Calculated properties

Crystal, Space group, Case, Theory, Cell volume per atom [A^3/atom], lab value
orthorhombic ZrTiNb2Si4, Pmm2, -, DFT (r2SCAN), 16.1, -
In2GaAlN4, P3m1, -, DFT (PBE), 13.6, -
orthorhombic W2CoB2, Immm, under 2 GPa pressure, DFT (PBEsol), 10.0, W2CoB2 (Immm) at ambient pressure: volume = 10.26 Å³/atom (diffraction)
monoclinic ordered Ge0.25Si0.75C, Cm, +1% biaxial strain parallel to (001), DFT (PBE), 11.6, -